DFT results

RbTlGe₂Te₃ (space group P2₁3); r2SCANh; calculated band gap 1.96 eV
NiMnS₂ (space group P3m1); r2SCAN+rVV10; calculated band gap 0.92 eV
ordered Hg₀.₂₅Zn₀.₇₅S (space group Pmn2₁); r2SCAN; calculated band gap 1.75 eV
Y₂In₃N₅ (space group R3m); r2SCAN; calculated band gap 0.51 eV
chalcopyrite CdGeP₂ (space group I-42d); r2SCAN; calculated band gap 1.25 eV [experiment: band gap 1.7 eV (single crystal, absorption edge and electroreflectance)]
Zr₃C (space group P6₃/mmc); r2SCAN; calculated band gap 0.00 eV
K₃AsS₄ (space group Pnma), start: r²SCAN; GW (G₀W₀@r2SCAN); calculated band gap 4.40 eV
AlMoO3 (space group R-3); r2SCAN; calculated band gap 1.64 eV